Simulation summary

Q: What does r2SCAN give for Ga2AlN3 [P3m1] (+2% biaxial strain in the (0001) plane)?
A: The directionally averaged hole effective mass (harmonic mean) is 0.457 m0, the total energy per atom referenced to zero strain is 12.52 meV per atom and the mean biaxial stress (tension positive) is 8.984 GPa.

Task: estimate the r2SCAN result for In2GaP3 [I-4m2, no. 119] (keeping the In2AlP3 lattice).
Answer: directionally averaged hole effective mass (harmonic mean) 0.187 m0

Task: estimate the PBE+D3(BJ) result for ordered BaSe0.75S0.25 [Pm-3m, no. 221].
Answer: directionally averaged hole effective mass (harmonic mean) 0.425 m0

Task: estimate the PBEsol result for ordered AlP0.5As0.5 [P3m1, no. 156] (ε_biax = -2.4% in the (11-20) plane).
Answer: directionally averaged hole effective mass (harmonic mean) 0.347 m0, total energy per atom referenced to zero strain 12.17 meV per atom and mean biaxial stress (tension positive) -3.680 GPa

Task: estimate the LDA result for YAlN2 [P3m1, no. 156].
Answer: directionally averaged hole effective mass (harmonic mean) 1.744 m0

Task: estimate the LDA result for zincblende gallium monophosphide.
Answer: directionally averaged hole effective mass (harmonic mean) 0.197 m0
Measurements on it find a hole mass of 0.6 m_e (weighted average).

Q: What does mBJ give for Ba2InVO6 [Fm-3m] (remark: doubtful)?
A: The directionally averaged hole effective mass (harmonic mean) is 1.685 m0.

Task: estimate the GFN1-xTB (tight binding) result for beta-carborundum ([001] axis strained by -3%, remaining dimensions unchanged).
Answer: directionally averaged hole effective mass (harmonic mean) 0.748 m0, total energy per atom referenced to zero strain 10.69 meV per atom and applied uniaxial stress (σ > 0 for tension) -10.26 GPa
When unstrained SiC (3C, F-43m) is measured, the hole mass is 0.45 m_e.

Task: estimate the PBEsol result for Cd2BeSe3 [I-4m2, no. 119].
Answer: directionally averaged hole effective mass (harmonic mean) 0.230 m0, G_H 20.83 GPa, Young's modulus (Voigt–Reuss–Hill average) 55.94 GPa, C11 89.71 GPa and C12 32.19 GPa

Task: estimate the PBEsol+D3 result for zinc-blende CdTe [F-43m] (-1.5% biaxial strain in the (110) plane).
Answer: directionally averaged hole effective mass (harmonic mean) 0.152 m0
Experiment gives unstrained CdTe (zincblende, F-43m) a hole mass of 0.63 m_e (300 K).

Q: What does LDA give for zinc-blende InP [F-43m]?
A: The directionally averaged hole effective mass (harmonic mean) is 0.114 m0, the G_H is 33.91 GPa, the Young's modulus (Voigt–Reuss–Hill average) is 87.77 GPa, the C11 is 100.1 GPa and the C12 is 56.50 GPa.
Experiment gives InP (F-43m) a hole mass of 0.4 m_e (298 K), a shear modulus of 34.3 GPa (isotropic average of measured elastic constants), a Young's modulus of 89 GPa, a C11 of 102.2 GPa (single crystal, 298 K) and a C12 of 57.6 GPa (single crystal, 298 K).

Task: estimate the r2SCAN result for NaNCO [R3m, no. 160] (at a pressure of 2.5 GPa).
Answer: directionally averaged hole effective mass (harmonic mean) 2.113 m0

Task: estimate the rSCAN result for BaPbW2O8 [I-4].
Answer: directionally averaged hole effective mass (harmonic mean) 2.821 m0 and mixing enthalpy with respect to I41/a PbWO4 and I41/a BaWO4 8.587 meV per atom

Q: What does PBEsol+D3(BJ) give for zincblende boron monophosphide [F-43m, no. 216] (ε_biax = -1.5% in the (111) plane)?
A: The directionally averaged hole effective mass (harmonic mean) is 0.284 m0, the total energy per atom referenced to zero strain is 7.840 meV per atom and the mean biaxial stress (tension positive) is -7.498 GPa.

Q: What does PBE+D3 give for hexagonal trilithium phosphide ((11-20) biaxial strain, ε_∥ = +1.5%, ε_⊥ = 0)?
A: The directionally averaged hole effective mass (harmonic mean) is 0.626 m0, the total energy per atom referenced to zero strain is 2.213 meV per atom and the mean biaxial stress (tension positive) is 1.611 GPa.

Q: What does LDA give for InBN2 [P-4m2, no. 115]?
A: The directionally averaged hole effective mass (harmonic mean) is 0.332 m0, the G_H is 120.9 GPa, the Young's modulus (Voigt–Reuss–Hill average) is 309.3 GPa, the C11 is 422.1 GPa and the C12 is 78.00 GPa.

Task: estimate the r²SCAN+D3(BJ) result for delafossite InCuO2 [R-3m] (remark: doubtful).
Answer: directionally averaged hole effective mass (harmonic mean) 3.180 m0

Q: What does rev-vdW-DF2 give for beta-cristobalite SiO2 [I-42d]?
A: The directionally averaged hole effective mass (harmonic mean) is 5.404 m0.

Q: What does WC give for ordered Ga0.5In0.5N [R-3m, no. 166] (remark: doubtful)?
A: The directionally averaged hole effective mass (harmonic mean) is 0.594 m0.

Task: estimate the PBE+D3 result for wurtzite CdS [P63mc].
Answer: directionally averaged hole effective mass (harmonic mean) 0.350 m0
As measured, it has a hole mass of 0.8 m_e (300 K).

Task: estimate the PBEsol result for lithium nitrate [R-3c, no. 167] (remark: doubtful).
Answer: directionally averaged hole effective mass (harmonic mean) 3.512 m0

Q: What does rev-vdW-DF2 give for MgGeN2 [R-3m]?
A: The directionally averaged hole effective mass (harmonic mean) is 0.701 m0.

Task: estimate the LDA result for AlBNP [P3m1, no. 156] (uniaxially strained by +1% along [11-20]).
Answer: directionally averaged hole effective mass (harmonic mean) 0.404 m0, total energy per atom referenced to zero strain 1.220 meV per atom and applied uniaxial stress (σ > 0 for tension) 3.433 GPa

Task: estimate the PBE result for B3 zinc monoxide (uniaxially strained by +1.2% along [110]).
Answer: directionally averaged hole effective mass (harmonic mean) 0.339 m0, total energy per atom referenced to zero strain 0.565 meV per atom and applied uniaxial stress (σ > 0 for tension) 1.322 GPa
When unstrained ZnO (wurtzite, P63mc) is measured, the hole mass is 0.59 m_e (single value).

Q: What does mBJ give for cristobalite-type BAsO4 [I-4] (at 10 GPa)?
A: The directionally averaged hole effective mass (harmonic mean) is 3.193 m0.

Q: What does PBEsol give for KTaO3 [Pm-3m] (at 20 GPa) (remark: doubtful)?
A: The directionally averaged hole effective mass (harmonic mean) is 1.355 m0.

Task: estimate the r2SCAN result for In2AlN3 [I-4m2, no. 119].
Answer: directionally averaged hole effective mass (harmonic mean) 0.272 m0

Task: estimate the PBE result for cubic aluminium arsenide (ε_biax = +0.8% in the (111) plane).
Answer: directionally averaged hole effective mass (harmonic mean) 0.234 m0

Q: What does TASK give for cubic double perovskite PMW?
A: The directionally averaged hole effective mass (harmonic mean) is 0.532 m0.

Task: estimate the PBEsol result for trilithium arsenide [P63/mmc, no. 194] (keeping the Li3P lattice).
Answer: directionally averaged hole effective mass (harmonic mean) 0.537 m0

Task: estimate the LDA result for ordered AgAl0.5In0.5Te2 [I-4, no. 82].
Answer: directionally averaged hole effective mass (harmonic mean) 0.168 m0, G_H 16.96 GPa, Young's modulus (Voigt–Reuss–Hill average) 45.97 GPa, highest Γ-point phonon frequency of the simulation cell 303.0 cm⁻¹, mixing enthalpy with respect to I-42d AgInTe2 and I-42d AgAlTe2 0.810 meV per atom and Voigt-Reuss-Hill Poisson ratio ν_VRH 0.355

Task: estimate the PBEsol result for marcasite-type ruthenium diarsenide [Pnnm, no. 58].
Answer: directionally averaged hole effective mass (harmonic mean) 0.280 m0, G_H 114.8 GPa, Young's modulus (Voigt–Reuss–Hill average) 281.0 GPa, Voigt-Reuss-Hill Poisson ratio ν_VRH 0.224 and longitudinal wave speed c_L in a polycrystal 6.207 km/s